How well do first-principles methods describe C7H8N2O4 (P-1)?

Volume
- calculated, r2SCAN+rVV10: 9.33 Å³/atom
- measured: 9.98 Å³/atom (294 K, diffraction)